DFT results

Task: estimate the DFT (PBEsol) result for ZrSiO4 (F-43m).
Answer: volume 23.4 Å3/atom
As measured, ZrSiO4 (I41/amd) has a volume of 10.93 Å³/atom (diffraction).